Computed values

Fe2P-type Pt2Ge (P-62m) was studied in PET-OMATPES (a learned potential that was trained on r²SCAN), at its own relaxed structure and not DFT's, where its energy of formation equals -0.38 eV per atom.
When Co2MnSi (Fm-3m) is measured, a = 5.646 Å (powder X-ray diffraction). Within vdW-DF-cx, Heusler Co2MnSi (Fm-3m, no. 225) is found to have a lattice constant a of 5.576 Å.
Experiment gives Mn5Si3 (P63/mcm) an ordered moment of 2.3 μB (for Mn, the largest of the sites' moments). hexagonal Mn5Si3 (P63/mcm, no. 193) was studied in SCAN, where its spin moment of Mn equals 3.21 μB.
hexagonal Cs3As (P63cm, no. 185) was studied in DFT-PBE, where its energy of formation equals -0.27 eV per atom.
In the lab, PrNi (Cmcm) shows a = 3.831, b = 10.543, c = 4.369 Å (diffraction, on the paper's own axes). Within PBE0, PrNi (Cmcm) is found to have a lattice constant a of 3.764 Å, a lattice constant b of 10.790 Å and a lattice constant c of 4.402 Å.
Experimentally, Ba2YInTe5 (Cmc21) has a = 4.514, b = 20.087, c = 14.093 Å (153 K, X-ray diffraction, on the paper's own axes). orthorhombic Ba2YInTe5 (Cmc21, no. 36) was studied in MS2, where its lattice constant a equals 4.554 Å, its lattice constant b equals 20.342 Å and its lattice constant c equals 14.138 Å.
Experiment gives HoMnO3 (P63cm) an ordered moment of 3.5 μB (hexagonal YMnO3 type, for Mn, neutron diffraction). Within hybrid DFT (HSE06), HoMnO3 (P63cm) (remark: 4f moments left out) is found to have a spin moment of Mn of 3.24 μB.
Within r²SCAN+rVV10, NdGaO3 (Pnma) (remark: the highest of several in any direction) is found to have a LO phonon at Γ of 662 cm⁻¹.
orthorhombic KV2O4(IO3)3 (Ima2, no. 46) was studied in HSEsol, where its calculated least direct gap equals 2.74 eV.
Experiment gives CoPdO2 (R-3m) a bulk modulus of 224 GPa (3-layer polytype, powder, high-pressure XRD to 10 GPa). Within r²SCANh, delafossite CoPdO2 (R-3m) is found to have a bulk modulus of 237 GPa.
In the lab, BaSnO3 (Pm-3m) shows a refractive index of 2.2 (cubic perovskite, single crystal, at 400 nm). cubic BaSnO3 (Pm-3m) was studied in PBE0 (remark: of the electrons alone, at long wavelengths), where its refractive index equals 2.02 and its birefringence equals 0.000.
Experiment gives CdFe2O4 (Fd-3m) a = 8.69 Å (cF56). spinel CdFe2O4 (Fd-3m, no. 227) was studied in rev-vdW-DF2, where its lattice constant a equals 8.713 Å.